Simulation summary

Crystal	Space group	System	experiment	Theory	Remark	Result
In2GaAl2Sb5 (indium gallium aluminum antimonide)	#160	under an applied pressure of 1 GPa	-	r2SCAN+D4+SOC	-	V/N 30.6 Å³/atom
Co2InB2 (cobalt indium boride)	#65	-	-	PET-OMat-S (machine-learned potential)	-	Voigt–Reuss–Hill shear modulus 48.80 GPa; VRH-averaged elastic modulus E 133.2 GPa; maximum phonon frequency at Γ (simulation cell) 848.5 1/cm; Poisson's ratio (Voigt–Reuss–Hill average) 0.365; isotropic aggregate VP 5.318 km/s; transverse acoustic velocity vT in polycrystalline form 2.455 km/s
Heusler Co2MnGa	Fm-3m	-	saturation moment per atom 1.01 μB (cubic Heusler)	r2SCAN+SOC	-	net magnetization 1.10 μ_B/atom
BaSrMg4 intermetallic	#216	-	-	r2SCAN+D3(BJ)	-	density of states N(E) averaged over approximately EF ± 0.2 eV 0.847 states/eV per atom
Ga4NP2Bi	#160	-	-	HSE06 hybrid DFT	-	density of states N(E) averaged over approximately EF ± 0.2 eV 0.149 states/eV per atom
AlIn3P2As2	#38	-	-	HSE06 hybrid DFT	-	computed Eg^dir 1.288 eV
Ba3Lu4O9 (barium lutetium oxide)	#155	-	Ba3Lu4O9 (R3): volume 16.24 Å³/atom (diffraction)	SevenNet-l3i5 (machine-learned potential)	-	V/N 16.4 Å³/atom
CsLiZnS2 (cesium lithium zinc sulfide)	#15	-	-	r2SCAN meta-GGA	-	density ρ 3.814 g/cm^3; average nearest-neighbor distance 2.613 Å; a-axis length 7.342 Å; b lattice parameter 11.65 Å; c-axis length 6.366 Å; conventional-cell β 120.5 deg
HgAu2SiTe4	#121	-	-	PET-MAD-S 1.6 (machine-learned potential)	-	V/N 30.9 Å³/atom
MoO3-II	P21/m	-	-	r2SCAN+rVV10	-	minimum optical phonon frequency ω_min at the Γ point (imaginary modes negative) 99.24 1/cm
Sn2Zn2AsSb3	#5	-	-	HISS	-	direction-averaged hole mass mh (harmonic mean) 0.098 m₀
CsRb2KS2 (cesium rubidium potassium sulfide)	#115	-	-	HSE06 hybrid DFT	-	computed E_gap 2.91 eV
MoW2 intermetallic	#67	cell parameters taken from TaW2	-	HSE03+SOC	-	density of states N(E) averaged over approximately EF ± 0.2 eV 0.362 states/eV per atom
paramontroseite vanadium dioxide	-	biaxial ε∥ = +2.4%, (010) plane	-	DFT (PBEsol)	-	density of states N(E) averaged over approximately EF ± 0.4 eV 0.506 states/eV per atom; spin polarization near EF 86.92 %; maximum site-projected spin moment 0.853 μB; energy relative to the unstrained structure 7.010 meV/atom; mean biaxial stress (tension positive) 4.513 GPa
Na2MgHgF6 (sodium magnesium mercury fluoride)	#146	+1% [1-100] uniaxial strain	-	DFT (PBEsol)	-	V/N 13.4 Å³/atom
CuK4RbO2Se	#123	-	-	MGGAC	doubtful	direction-averaged hole mass mh (harmonic mean) 3.752 m₀